When Li2PdO2 in Immm (-1.5% uniaxial strain along [010]) is calculated with MACE-MPA-0 (machine-learned potential), the volume is 11 Å^3/atom. In the lab, unstrained Li2PdO2 (Immm) shows a volume of 10.41 Å³/atom (diffraction).
When B1 magnesium monosulfide ((001) biaxial strain, ε = +1%) is calculated with RPBE, the volume is 19 Å^3/atom. In the lab, unstrained MgS (Fm-3m) shows a volume of 17.61 Å³/atom (diffraction).
We ran r²SCAN on TiNbC in R3m, rhombohedral and found that its volume is 14 Å^3/atom.
When YScAlN3 in P3m1, trigonal is calculated with r²SCAN, the volume is 11 Å^3/atom.
We ran GGA-PBEsol on villiaumite (sodium fluoride) (+1% axial strain in the [111] direction) and found that its volume is 13 Å^3/atom. Experiment gives unstrained NaF (Fm-3m) a volume of 12.44 Å³/atom (303 K, diffraction).
We ran GGA-PBEsol on Be2C in Fm-3m (at 20 GPa) and found that its volume is 6 Å^3/atom. Experimentally, Be2C (Fm-3m) at ambient pressure has a volume of 6.77 Å³/atom (diffraction).
We ran GGA-PBE on LaPb3 in Pm-3m, cubic and found that its volume is 31 Å^3/atom. Experiment gives it a volume of 30.16 Å³/atom (diffraction).
When Heusler NbRu2Al is calculated with DFT-LDA, the volume is 14 Å^3/atom. When NbRu2Al (Fm-3m) is measured, the volume is 14.43 Å³/atom (diffraction).
We ran LAK on galena (lead monosulfide) in Fm-3m, cubic ((001) biaxial strain, ε = +1.5%) and found that its volume is 29 Å^3/atom. Measurements on unstrained PbS (Fm-3m) find a volume of 25.91 Å³/atom (150 K, diffraction).
We ran GGA-PBEsol on GaBSb2 in P-4m2 and found that its volume is 23 Å^3/atom.
When CaPbTe2 in P4/mmm, tetragonal is calculated with LAK, the volume is 36 Å^3/atom.
We ran GGA-PBE on AlBP2 in P3m1, trigonal ((11-20) biaxial strain, ε = -1%) and found that its volume is 16 Å^3/atom.